Simulation summary

MS2 run on NbTiHfN3 in No. 156 finished: calculated band gap E_g = 0.0 eV
rev-vdW-DF2 run on GeBi2Sb2Te7 in P3m1, +2.25% shear strain between [1-100] and [0001] finished: calculated band gap E_g = 0.2 eV
DFT (PBE) run on La2YTi3O9 in P4/mmm, on the lattice of La2YAl3O9 finished: calculated band gap E_g = 0.0 eV
DFT (PBEsol) run on ordered Ba0.5Sr0.5ZrO3 in No. 225, [110]–[001] shear strain: +2.25% finished: calculated band gap E_g = 3.1 eV
DFT (PBE) run on titanium dioxide-B, biaxial ε_∥ = +0.8%, (001) plane finished: calculated band gap E_g = 2.7 eV [lab value: TiO2 (TiO2 (B), C2/m): band gap = 3.0 eV (n-type)]
GLLB-SC run on AsScS3, atomically thin sheet finished: calculated band gap E_g = 2.6 eV
hybrid DFT (HSE06) run on zinc oxide in No. 123, biaxial ε_∥ = -3%, (001) plane finished: calculated band gap E_g = 1.3 eV [lab value: unstrained ZnO (P63mc): band gap = 3.4 eV (0 K)]
DFT (r2SCAN) run on V2WMoSi8 in Cmm2 finished: calculated band gap E_g = 0.0 eV
HSE06@PBE run on ordered Ga0.25Al0.75N in No. 215 finished: calculated band gap E_g = 4.7 eV [lab value: Ga0.25Al0.75N (alloy, wurtzite, P63mc): band gap = 5.25 eV (film, 300 K, deep-UV photoluminescence)]
HSE06@PBE run on ordered Cd2Sn0.5Si0.5O4 in No. 82, ε_[001] = +0.75%, uniaxial finished: calculated band gap E_g = 2.5 eV
hybrid DFT (HSE06) run on strontium titanate in No. 221, pressure: 20 GPa finished: calculated band gap E_g = 3.6 eV [lab value: SrTiO3 (perovskite, Pm-3m) at ambient pressure: band gap = 3.26 eV]
r2SCAN+D3(BJ) run on magnesium silicon nitride in No. 156 finished: calculated band gap E_g = 2.3 eV [lab value: MgSiN2 (Pna21): band gap = 5.6 eV (X-ray emission and absorption)]
HSE06@PBE run on hafnium silicate in No. 65 finished: calculated band gap E_g = 3.7 eV [lab value: HfSiO4 (amorphous): band gap = 6.0 eV]
hybrid DFT (HSE06) run on CrFeBr6, sheet finished: calculated band gap E_g = 2.5 eV
rev-vdW-DF2 run on Ge2As2Te5 in No. 164 finished: calculated band gap E_g = 0.3 eV
SCAN run on lithium chloride in No. 186 finished: calculated band gap E_g = 6.6 eV [lab value: LiCl (rock-salt, Fm-3m): band gap = 9.5 eV (approximate)]
HSE06@PBE run on SnO2 in P6422 finished: calculated band gap E_g = 3.7 eV [lab value: SnO2 (P42/mnm): band gap = 3.5 eV (approximate)]
HSE06@PBE run on ordered GaP0.875As0.125 in No. 146, biaxial ε_∥ = -1%, (0001) plane finished: calculated band gap E_g = 0.7 eV
GW (G0W0@PBE) run on rhombohedral barium titanate finished: calculated band gap E_g = 4.3 eV [lab value: BaTiO3 (perovskite, P4mm): band gap = 3.3 eV (approximate)]
PBE0@PBE run on ordered WS0.25Se1.75 in No. 8, ε_[100] = +3%, uniaxial finished: calculated band gap E_g = 2.1 eV
HSE06@PBE run on α-cesium chloride in No. 221, biaxially strained by +1.5% in the (110) plane, cell otherwise fixed finished: calculated band gap E_g = 6.1 eV [lab value: unstrained CsCl (CsCl type, Pm-3m): band gap = 8.3 eV (mostly low-temperature values)]
HSE06@PBE run on sodium yttrium bromide in No. 225 finished: calculated band gap E_g = 4.2 eV
DFT (r2SCAN) run on NbVO2Se2 in No. 65 finished: calculated band gap E_g = 0.0 eV
LAK run on PbNiS2 in No. 164 finished: calculated band gap E_g = 0.0 eV
hybrid DFT (HSE06) run on YCrO3 in R-3c finished: calculated band gap E_g = 4.5 eV
vdW-DF-C09 run on germanium monosulfide in No. 186 finished: calculated band gap E_g = 0.7 eV [lab value: GeS (orthorhombic, Pnma): band gap = 1.74 eV (4.2 K)]
DFT (LDA) run on MgGeO2 in No. 99, pressure: 3 GPa finished: calculated band gap E_g = 1.5 eV
DFT (LDA) run on SrCaHf2O6 in P4/mmm, at 6 GPa finished: calculated band gap E_g = 3.6 eV
optB88-vdW run on Pb3SnTe4 in No. 160 finished: calculated band gap E_g = 0.4 eV
rev-vdW-DF2 run on TaYMg2O6 in No. 123 finished: calculated band gap E_g = 0.5 eV
DFT (LDA) run on In2Ag2Si in No. 8, pressure: 16 GPa finished: calculated band gap E_g = 0.0 eV
DFT (LDA) run on B2 MnNi in No. 221, -4.5% strain along the [111] axis, no transverse cell relaxation finished: calculated band gap E_g = 0.0 eV [lab value: unstrained MnNi (L1_0, P4/mmm): band gap = 0 eV (a metal, no gap)]